First-principles data

Crystal	Space group	Case	Method	Remark	Result	measured
hexagonal FeBe3	P63/mmc, No. 194	-	PBE	-	calculated band-gap energy 0.00 eV	-
orthorhombic ZrCl3	Pnma, No. 62	-	r2SCAN+D4	-	formation energy from the elements -1.96 eV atom⁻¹	ZrCl3 (phase not stated): formation enthalpy -179 kcal/mol (single crystal, 298.15 K)
FeMoO4Cl	P4/nmm	-	PBE	-	total magnetic moment per atom 0.00 μB/atom	-
monoclinic CsPb2ScO6	C2/m, No. 12	-	r2SCAN+rVV10	-	crystallographic density Dx 5.70 g/cc; E_coh 4.64 eV atom⁻¹	-
tetragonal ZnMn2PN4	I-42m, No. 121	-	r²SCAN	-	crystallographic density Dx 4.99 g/cc; E_coh 4.35 eV atom⁻¹; DOS at EF 0.091 per eV per atom	-
VMnPd2	I4/mmm	-	r²SCAN	-	largest atom-resolved magnetic moment 3.93 μB; saturation magnetization 0.00 T; spin polarization ratio at the Fermi energy (absolute value) 0.0 %; FM stabilisation energy against the most favourable competing order -320 meV per magnetic atom	-
trigonal CsTa3O6(SeO3)2	P-3m1, No. 164	-	HSE06	-	total magnetic moment per atom 0.00 μB/atom	-
triclinic Li5Tl3Br12	P1, No. 1	-	r2SCAN+rVV10	-	crystallographic density Dx 4.98 g/cc; energy above the convex hull of competing phases 32 meV/atom; E_coh 2.81 eV atom⁻¹	-
trigonal Cs2AlH3	P-3m1, No. 164	-	HSEsol	-	calculated smallest valence-to-conduction band separation at the same k-point 0.93 eV; crystallographic density Dx 3.16 g/cc; energy above the convex hull of competing phases 43 meV/atom	-
AcCl3	P63/m	-	G0W0@r2SCAN	-	calculated Eg,dir − Eg (G0W0, no excitonic effects) 0.02 eV	-
tetragonal La2PdPtBi2	P-4m2, No. 115	-	HSE06	-	formation energy from the elements -1.23 eV atom⁻¹	-
B2O3	Fmm2	-	r²SCAN	-	volume 10.3 Å3/atom	B2O3 (P3121): volume 9.05 Å³/atom (diffraction)
rhombohedral Pb3WO6	R-3, No. 148	-	r²SCAN	-	crystallographic density Dx 9.01 g/cc; energy above the convex hull of competing phases 69 meV/atom; E_coh 5.03 eV atom⁻¹	-
Li4ZrTiN4	Pmm2	-	HSE06	-	calculated smallest valence-to-conduction band separation at the same k-point 3.08 eV; crystallographic density Dx 3.27 g/cc; energy above the convex hull of competing phases 67 meV/atom	-
monoclinic RbAl2F7	P2/m, No. 10	-	PBE0	-	volume 14.9 Å3/atom	-
tetragonal SrIr2As2	I4/mmm, No. 139	spin polarisation off	r²SCAN	-	calculated band-gap energy 0.00 eV	-
NbVSi4	P6422	-	r²SCAN	-	shear modulus G 151 GPa; Young's modulus (Y) 354 GPa	-
hexagonal Ba5Ga5Sn	P-6m2, No. 187	-	r²SCAN	-	calculated band-gap energy 0.00 eV	-
tetragonal BaSrZrTiO6	P4/nmm, No. 129	-	HSE06	-	total magnetic moment per atom 0.00 μB/atom	-
CsMnCl3	P63/mmc	-	r2SCAN+U	-	largest atom-resolved magnetic moment 4.49 μB; saturation magnetization 0.00 T; FM stabilisation energy against the most favourable competing order -24.5 meV per magnetic atom	-
NaHSO4·H2O	Cc	-	r2SCAN+rVV10	-	crystallographic density Dx 2.22 g/cc; energy above the convex hull of competing phases -1 meV/atom; E_coh 4.03 eV atom⁻¹	density 2.108 g/cm³ (matteuccite, from X-ray cell)
rhombohedral Sr3Ho4O9	R3, No. 146	-	HSE06	4f levels left out	calculated smallest valence-to-conduction band separation at the same k-point 5.17 eV	-
orthorhombic Mn2TlSbTe	Cmcm, No. 63	-	r²SCAN	-	largest atom-resolved magnetic moment 4.17 μB; saturation magnetization 0.00 T; FM stabilisation energy against the most favourable competing order -339 meV per magnetic atom	-
orthorhombic LaInS3	Pnma, No. 62	-	r2SCANh	-	calculated smallest valence-to-conduction band separation at the same k-point 2.09 eV; crystallographic density Dx 5.26 g/cc; energy above the convex hull of competing phases 24 meV/atom	LaInS3 (orthorhombic, Pbam): density 4.58 g/cm³ (X-ray density)